| compound | symmetry | case | expt. | theory | remark | result |
|---|---|---|---|---|---|---|
| Zr2GaN | R3m, No. 160 | - | - | r²SCAN | - | density of states within about 0.2 eV of the Fermi level 0.377 states/eV per atom; mean Fermi velocity 4.761 10⁵ m/s; Drude plasma energy (mean over directions) 3.940 eV; Drude plasma energy (in the basal plane) 4.346 eV; Drude plasma energy (along c) 2.966 eV; resistivity times mean free path, ρλ (mean over directions) 16.81 10⁻¹⁶ Ω m² |
| Hf2Pd3Ag | P4mm, No. 99 | - | - | MS2 | - | density of states within about 0.2 eV of the Fermi level 0.377 states/eV per atom |
| rhombohedral BiFeO3 | R3c | -2% biaxial strain in the (10-10) plane | unstrained BiFeO3 (rhombohedrally distorted perovskite, R3c): ordered moment = 4.11 μB (single crystal, for Fe) | GGA-PBEsol | - | largest spin moment on one atom 3.478 μB; energy relative to the unstrained cell 4.080 meV/atom; mean in-plane stress, positive in tension -2.768 GPa |
| Hg2Zn2Se3S | C2, No. 5 | - | - | Stillinger-Weber (force field) | - | shear modulus (Hill average) 24.73 GPa; Young's modulus (Hill average) 65.75 GPa; highest zone-centre vibration of the computed cell 416.7 cm⁻¹; energy of mixing from HgZnS2 and HgZnSe2 in the I-42d structure 3.096 meV/atom; Poisson's ratio (Hill average) 0.330; longitudinal speed of sound in a polycrystal 3.792 km/s |
| RhPd2Sn | P4/mmm, No. 123 | - | - | GGA-PBEsol | - | lowest optical phonon at the zone centre (negative if imaginary) 115.8 cm⁻¹ |
| NaRb2N | C2, No. 5 | - | - | GGA-PBEsol | without LO-TO splitting | top optical phonon 381 cm⁻¹ |
| TiNbSn2As2 | P4mm, No. 99 | - | - | GGA-PBEsol | - | elastic constant C33 239.7 GPa; elastic constant C44 42.94 GPa; Poisson's ratio (Hill average) 0.277; longitudinal speed of sound in a polycrystal 5.100 km/s; transverse speed of sound in a polycrystal 2.832 km/s; elastic Debye temperature 349.5 K |
| Sc2CF2 | R-3m, No. 166 | - | - | DFT-LDA | - | mean electron mass 0.65 electron masses |
| B2Al4N5As | P3m1, No. 156 | - | - | HSE | - | volume 10.5 Å³ per atom |
| InGaN2 | P3m1, No. 156 | at 1.5 GPa | In0.5Ga0.5N (alloy, wurtzite, P63mc): band gap = 1.75 eV (film, 295 K, optical absorption) | TASK | - | calculated smallest direct gap 1.242 eV |
| LaPt4Ag | F-43m | - | - | MS-B86bl | - | density of states within about 0.2 eV of the Fermi level 0.743 states/eV per atom |
| TiAuAl | F-43m, No. 216 | - | - | PBEsol+DMFT | - | calculated band gap 0.65 eV |